| Compound | Space group | System | Functional | Remark | Result | lab value |
|---|---|---|---|---|---|---|
| V4WC4N | R-3m, #166 | - | HSE06 | doubtful: it includes the strain energy of another functional's geometry | energy of formation -0.48 eV per atom | - |
| potassium lithium cadmium oxide (KLiCdO2) | C2/m, #12 | - | LDA | doubtful | hole mass (harmonic mean over directions) 2.290 m_e | - |
| carbon dioxide | Pbcn, #60 | external pressure of 2 GPa | LDA | - | volume 11.4 Å³ per atom | CO2 (Pa-3) at ambient pressure: volume = 14.82 Å³/atom (150 K, diffraction) |
| InGa5Al2As8 | C2 | - | LDA | - | calculated smallest direct gap 0.427 eV | - |
| lanthanum silver silicide (La2AgSi) | Fm-3m, #225 | - | optB86b-vdW | - | energy of formation -0.46 eV per atom | - |
| mercury lead zinc telluride (HgPbZn2Te4) | C2/m, #12 | - | PET-OMAD-S (machine-learned potential) | - | volume 26.1 Å³ per atom | - |
| Ta-Zr-W compound Ta4Zr3W | P4/mmm, #123 | - | PET-OMAD-S (machine-learned potential) | - | shear modulus (Hill average) 27.22 GPa; Young's modulus (Hill average) 76.41 GPa; elastic constant C11 177.6 GPa; elastic constant C12 139.8 GPa; elastic constant C13 102.7 GPa; elastic constant C33 156.4 GPa | - |
| Mo2As2P | Cm | - | revTPSS | - | density of states within about 0.4 eV of the Fermi level 0.273 states/eV per atom | - |
| LaAlB2O6 | R-3, #148 | - | DD-RSH-CAM | - | calculated smallest direct gap 9.116 eV | - |
| Co-Cu-Al compound CoCu6Al7 | P2/m, #10 | +1.5% biaxial (001) strain at constant perpendicular cell length | r²SCAN+rVV10 | doubtful: the k-mesh, or the interpolation on it, may be too coarse | density of states within about 0.4 eV of the Fermi level 0.251 states/eV per atom | - |
| Mg2Cd3SeTe4 | Cm, #8 | - | HSE06 | - | calculated smallest direct gap 2.029 eV | - |
| HfPd2Se6 | C2/m | - | r²SCAN-L | doubtful: the gap is so narrow that the bands may be crossed or inverted | calculated smallest direct gap 0.637 eV | - |
| AgSb2Br12 | P-1, #2 | - | SevenNet-0 (machine-learned potential) | doubtful: it includes the strain energy of another functional's geometry | energy of formation -0.46 eV per atom | - |
| Ta-W-Mo compound Ta2W3Mo2 | R-3m, #166 | biaxially strained by -2% in the (0001) plane | HSE06 | - | calculated band gap 0.00 eV | - |
| Cd3Sn2Se2Te3 | C2/m | - | PBEsol | - | elastic Debye temperature 199.7 K | - |
| Mg2Zn3S2Se3 | Imm2 | -1% biaxial strain in the (010) plane | PBEsol | - | calculated smallest direct gap 1.837 eV | - |